DFT results

formula & symmetry & case & functional & remark & calculated band-gap energy [eV] & observed \\
\hline
chalcopyrite silver thioaluminate & - & on the r2SCAN structure & G₀W₀@PBE & - & 3.20 & band gap 3.13 eV (chalcopyrite) \\
pyrope garnet Mg$_3$Al$_2$Si$_3$O$_{12}$ & - & on the r2SCAN structure & G₀W₀@HSE06 & - & 9.04 & band gap 8.7 eV (pyrope, 300 K, normal-incidence specular reflectance) \\
sellaite (magnesium difluoride) & - & on the r2SCAN structure & HSE06 with spin-orbit coupling & - & 9.47 & optical gap 11.8 eV (single crystal) \\
ferroelectric tin hexathiohypodiphosphate & - & - & HSE06+D3 & - & 2.25 & - \\
MnSiO3 & P21/c & - & revTPSS & - & 1.89 & - \\
NZP-type RbTi$_2$(PO$_4$)$_3$ & - & - & vdW-DF2 & - & 2.52 & - \\
aluminium antimonide & - & on the r2SCAN+rVV10 structure & CAM-B3LYP & - & 4.29 & band gap 1.6 eV (zincblende, 0 K) \\
ytterbium dichloride & Pbca & - & B3LYP & - & 3.45 & - \\
sulvanite copper niobium selenide & - & on the r2SCAN structure & PBE0 & - & 2.90 & band gap 2.13 eV (optical) \\
barium manganese trioxide & P6$_3$mc & - & PBEsol & - & 1.68 & - \\
SmBiW$_2$O$_9$ & Pnma & - & revPBE+D3 & 4f levels left out & 3.07 & - \\
K$_2$AgIn$_3$Se$_6$ & C2/c & - & r²SCAN & - & 1.57 & - \\
Zn$_3$In$_2$S$_6$ & P3m1 & on the r2SCAN+rVV10 structure & B3LYP & - & 1.03 & optical gap 2.74 eV (extrapolated as for an indirect gap, at room temperature, by diffuse reflectance, on a powder) \\
defect chalcopyrite mercury indium selenide & - & - & revTPSS & - & 0.76 & band gap 1.58 eV (experimental column of Table 2) \\
tetragonal lead(II) titanate & - & on the r2SCAN structure & CAM-B3LYP & - & 6.01 & - \\
Li$_2$In$_2$SiS$_6$ & Cc & on the r2SCAN structure & evGW0 & - & 4.09 & band gap 3.61 eV (powder) \\
AsSeI & P2$_1$/c & on the r2SCAN+rVV10 structure & B3LYP & it relaxed far from the starting structure & 2.46 & - \\
bismuthyl iodate & Pca2$_1$ & - & r2SCANh & - & 3.66 & optical gap 3.13 eV (orthorhombic, powder, 298 K, indirect, UV-vis diffuse reflectance) \\
1T-platinum disulphide & - & on the r2SCAN+rVV10 structure & B3LYP & it relaxed far from the starting structure & 1.63 & band gap 0.95 eV (layer-type structure) \\
Ba2CoWO6 & Fm-3m, cubic & - & revPBE+D3 & - & 0.15 & band gap 2.46 eV (powder, diffuse reflectance) \\
ErBiW$_2$O$_9$ & Pnma & on the r2SCAN structure & G₀W₀@HSE06 & 4f levels left out & 4.98 & - \\
KF & Fm-3m & on the r2SCAN structure & r2SCAN0 & - & 9.42 & band gap 10.9 eV \\
MnGeAs2 & I-42d & - & r2SCANh & - & 1.75 & - \\
bismuth zinc oxyborate & Pba2 & on the r2SCAN structure & CAM-B3LYP & - & 6.63 & Bi2ZnB2O7 (phase not stated): band gap 3.03 eV \\